First-principles data

formula  symmetry  system  theory  remark  result  experimental value
ZrSSe  -  2D sheet  MS2  -  enthalpy of formation -1.57 eV atom⁻¹  -
monoclinic ordered W0.5Mo0.5Se2  C2/m  [010] axis strained uniaxially by -1.5%  HSE06@PBE  -  calculated energy band gap 1.24 eV  W0.5Mo0.5Se2 (monolayer, P63/mmc): optical gap = 1.65 eV (monolayer, 12 K, photoluminescence)
rhombohedral ordered RuGe0.75Si0.25  R3  -  GW (G0W0@PBEsol)  doubtful: the step to a band edge, which was taken from another method's bands, may not hold here  calculated energy band gap 0.29 eV  -
GaSe  -  2D sheet, +1.2% in-plane biaxial strain  MACE-MPA-0+D3(BJ) (machine-learned potential)  without LO-TO splitting  maximum zone-center phonon frequency (no LO-TO splitting) 284 cm^-1  -
ScAlN2  R-3m  -  revPBE  -  calculated energy band gap 0.84 eV  -
hexagonal AlInZn2O5  P6_3/mmc  -  MACE-MPA-0 (machine-learned potential)  -  bulk modulus 154 GPa  -
monoclinic TaWGeSi3  Cm  -  optB88-vdW  -  density of states N(E) averaged over approximately EF ± 0.2 eV 0.247 states/eV per atom  -
rhombohedral Mg2BVO6  R3  ε = -4.5% along [11-20], all other strain components zero  PET-MAD-S 1.6 (machine-learned potential)  -  elastic strain energy 19.88 meV atom⁻¹; σ_uniaxial (tensile > 0) -15.65 GPa  -